Computed values

monoclinic Ni9Fe3Mg2P7 in P21/m was studied in DFT (r2SCAN), where its K0 equals 165 GPa. cubic Al4Mg19Ba6 in F-43m was studied in DFT (r2SCAN) (remark: the magnetic order is undecided), where its total magnetic moment per atom equals 0.03 μB per atom. LaTeBr in Pnma was studied in r2SCAN+rVV10, where its computed smallest valence-to-conduction band separation at the same k-point equals 2.57 eV. triclinic V8Nb7AsO32 in P1 was studied in r2SCAN+U, where its formation enthalpy equals -2.68 eV per atom. Within derived from a search for surface states (r2SCAN), cristobalite-type boron arsenate is found to have a bulk bandgap retention at the surface with a semilocal functional of 76 %. A dilute Ga impurity in orthorhombic YGe in Cmcm was studied in DFT (r2SCAN), where its Ga solution energy E_sol equals -0.25 eV, its enthalpy of dissolution per Ga atom at saturation equals 0.21 eV, its change in supercell volume due to one Ga atom equals 2.1 Å^3 and its heat of solution at saturation minus that from the element equals 0.46 eV. monoclinic Bi2SF4 in C2/m was studied in hybrid DFT (HSE06), where its computed band-gap energy equals 2.93 eV. orthorhombic SnNiLu (101) in Pnma was studied in RPBE, where its ΔE_C (RPBE) equals 2.20 eV. Within DFT (r2SCAN), rhombohedral RuBO3 in R-3c is found to have a mass density of 5.79 g/cm3, a formation energy ΔEcp relative to the most competing phases of 57 meV atom⁻¹ and an energy of cohesion of 5.95 eV per atom. WN2 in P63/mmc was studied in hybrid DFT (HSE06), where its volume per atom equals 9.4 Å³/atom. Measurements on WN2 (R-3m) find a volume of 13.18 Å³/atom (diffraction). Within DFT (r2SCAN), monoclinic Cd2MgO3 in C2/m is found to have a mass density of 6.95 g/cm3, a formation energy ΔEcp relative to the most competing phases of 57 meV atom⁻¹ and an energy of cohesion of 3.83 eV per atom. monoclinic CdCu8Mg7P8 in Pm was studied in DFT (r2SCAN), where its formation energy ΔEcp relative to the most competing phases equals 18 meV atom⁻¹ and its energy of cohesion equals 3.42 eV per atom. H-type La2Si2O7 in P-1 was studied in HSE06, of the electrons alone, at long wavelengths, where its index of refraction equals 1.809 and its linear birefringence equals 0.033. Measurements on La2Si2O7 (phase not stated) find a refractive index of 1.752 (at 589 nm, least principal value). triclinic CdMgCu2Ag2Si2Te8 in P1 (carriers: holes) was studied in HSE06 with spin-orbit coupling where it matters, at 300 K, where its HSE06 density-of-states hole mass mdh equals 0.46 m0. orthorhombic ReSrO4 in Cmcm was studied in DFT (r2SCAN) (remark: the magnetic order is undecided), where its total magnetic moment per atom equals 0.03 μB per atom. monoclinic InMg5Sb4 in P2/m was studied in DFT (r2SCAN), where its mass density equals 4.45 g/cm3, its formation energy ΔEcp relative to the most competing phases equals 72 meV atom⁻¹, its energy of cohesion equals 2.50 eV per atom and its DOS at EF equals 0.17 per eV per atom. Within r2SCAN+rVV10, rhombohedral Zr5Sc3N8 in R-3m is found to have a mass density of 6.22 g/cm3, a formation energy ΔEcp relative to the most competing phases of 8 meV atom⁻¹, an energy of cohesion of 7.20 eV per atom and a DOS at EF of 0.24 per eV per atom. Within the study of a defect (r2SCAN+rVV10, against HSE06's band edges), hydrogen in an interstitial position (H_i) in rhombohedral Bi2Te3 (dibismuth tritelluride) in R-3m is found to have a ΔEf of the defect at midgap under optimal growth conditions for its formation of 1.50 eV. Within DFT (r2SCAN), the (101) surface of LiAg3Te2 in P21/c is found to have an IP of 4.42 eV. Within r2SCANh, monoclinic RuHf11N16 in P2 is found to have a maximum on-site magnetic moment of 1.06 μB and a spontaneous magnetization of 0.00 T. The (001) surface of Co2Ni2Pt5 in C2/m was studied in DFT (r2SCAN) (remark: on (001), next to Pt), where its DFT-r2SCAN reaction barrier for H2O dissociation starting from the free molecule and clean surface equals 1.11 eV, its dissociation barrier of adsorbed H2O (r2SCAN) equals 1.37 eV, its r2SCAN transition-state energy for H2O dissociation equals 1.11 eV and its H2O dissociated-state energy with the fragments next to each other (r2SCAN meta-GGA) equals 1.04 eV. triclinic Al4Zn3O9 in P-1 was studied in hybrid DFT (HSE06), where its volume per atom equals 9.5 Å³/atom. Cs2HgSnSe4 in P42/mcm was studied in r2SCAN+rVV10, where its formation enthalpy equals -0.88 eV per atom. tetragonal TiAlPrBaO6 in P4mm was studied in DFT (r2SCAN), where its formation enthalpy equals -3.44 eV per atom. tetragonal TiZnAg2S4 (110) in I-4 was studied in DFT (r2SCAN), where its surface energy σ equals 0.52 J m-2. orthorhombic Ta2TiN5 (021) in Cmcm was studied in DFT (r2SCAN), where its surface energy σ equals 0.16 J m-2. Within r2SCAN+rVV10, tetragonal InMg2CuTe4 in I-4 is found to have a K0 of 44 GPa. monoclinic BeCo47Si23B in Pm was studied in DFT (r2SCAN), where its modulus of rigidity equals 110 GPa and its Young's modulus E equals 285 GPa. cubic Ga15SbAs16 in I-43m was studied in DFT (r2SCAN), where its mass density equals 5.24 g/cm3, its energy of cohesion equals 3.21 eV per atom and its DOS at EF equals 0.019 per eV per atom. Within DFT (r2SCAN), orthorhombic CuPd2 (031) in Immm is found to have a surface energy σ of 1.51 J m-2. orthorhombic Cu2SiS3 in Cmc21 was studied in r2SCAN+rVV10, where its formation enthalpy equals -0.55 eV per atom. monoclinic AgCa3Si3 in C2/m was studied in DFT (r2SCAN), where its modulus of rigidity equals 43 GPa and its Young's modulus E equals 103 GPa.